DFT results

According to mBEEF, Ca$_2$MgO$_3$ (P$\bar{3}$m1, trigonal) has a formation enthalpy of -3.0 eV/atom.

According to rVV10, C$_8$H$_8$BrNO$_2$ (P2$_1$, monoclinic) (+6.75% shear strain between [100] and [010]) (remark: doubtful: the cell isn't fully relaxed) has an average electron effective mass of 4.67 m_0.

At the r²SCAN level, Mn$_2$NiO$_6$Ti (R3, rhombohedral) (remark: doubtful) shows a m$_h$* (harmonic average over directions) of 2.313 m_0.

According to MACE-MPA-0 (machine-learned potential), Co$_5$W (Cmmm, orthorhombic) (+2.4% biaxial strain in the (001) plane) has an atomic volume of 12 Å³ per atom.

According to SevenNet-0 (machine-learned potential), BeCu$_2$PbTe$_4$ (Ama2, orthorhombic) has a Voigt–Reuss–Hill shear modulus of 9.88 GPa, a polycrystalline Young's modulus (Hill) of 27.60 GPa, a highest zone-center phonon frequency of the computed cell of 384.2 1/cm, a total-energy difference E − E(ordered I$\bar{4}$) of 5.136 meV per atom, a Poisson's ratio (Voigt–Reuss–Hill average) of 0.397 and a polycrystalline longitudinal elastic wave velocity v$_l$ of 3.068 km/s.

According to GGA-PBEsol, rock-salt LaSb has a density of states N(E) averaged over approximately E$_F$ ± 0.2 eV of 0.155 states/eV per atom and a mean Fermi velocity ⟨v$_F$⟩ of 4.988 10⁵ m/s.

According to TASK, BiCl$_6$V (R$\bar{3}$, rhombohedral) has a maximum site-projected spin moment of 2.015 μ_B.

At the BEEF-vdW level, Sn (R$\bar{3}$m, rhombohedral) shows an atomic volume of 29 Å³ per atom. When Sn (I41/amd) is measured, the volume is 27.06 Å³/atom (298 K, diffraction).